Calculated properties

PBEsol gives tetragonal AlBN2 [#115] (+1.5% biaxial strain in the (110) plane, other dimensions held) (remark: without LO-TO splitting) a top optical phonon of 915 cm⁻¹. r2SCAN gives tetragonal Cd2SSe [#115] (+3% biaxial strain in the (110) plane) an energy relative to the unstrained cell of 5.915 meV/atom and a mean in-plane stress, positive in tension of 1.192 GPa. r2SCAN0 predicts that cubic HfZr3Ir4As4 [#215] has a theoretical band gap of 1.82 eV. LDA predicts that Li3Sb [Fm-3m] has a theoretical smallest direct gap of 2.341 eV. Experiment gives Li3Sb (Fm-3m) a smallest direct gap of 3.1 eV (film, optical). HSE06 predicts that trigonal V2Fe [#164] (at 5 GPa) has a volume of 11.5 Å³ per atom. MACE-MPA-0 (machine-learned potential) predicts that tetragonal RhCo2Sn [#123] has an energy of formation of 0.00 eV per atom. HSE06 gives hexagonal Ta2GeC [#194] a bulk modulus of 228 GPa. PBEsol gives monoclinic ZrTi3N4O2 [#8] (remark: doubtful: the cell and its end members may not have kept one structure) an energy of mixing from Ti2N2O and Zr2N2O in the C2/m structure of -7.582 meV/atom. PBEsol gives tetragonal ZrTi2Ru3 [#123] an elastic constant C33 of 390.2 GPa, an elastic constant C44 of 78.29 GPa, a Poisson's ratio (Hill average) of 0.307, a longitudinal speed of sound in a polycrystal of 6.216 km/s, a transverse speed of sound in a polycrystal of 3.283 km/s and an elastic Debye temperature of 442.6 K. MACE-MPA-0 (machine-learned potential) predicts that rhombohedral Ag3NO3S [#161] has an elastic constant C44 of 14.33 GPa, a highest zone-centre vibration of the computed cell of 935.8 cm⁻¹, a Poisson's ratio (Hill average) of 0.304, a longitudinal speed of sound in a polycrystal of 2.750 km/s, a transverse speed of sound in a polycrystal of 1.458 km/s and an elastic Debye temperature of 196.1 K. PET-OMat-S (machine-learned potential) gives tetragonal La2MnO4 [#139] (remark: not the ground state) an elastic constant C44 of 29.39 GPa, a Poisson's ratio (Hill average) of 0.320, a longitudinal speed of sound in a polycrystal of 5.438 km/s, a transverse speed of sound in a polycrystal of 2.800 km/s and an elastic Debye temperature of 376.5 K. HSEsol gives tetragonal Fe4Pd6ZnAg [#139] a theoretical band gap of 0.00 eV.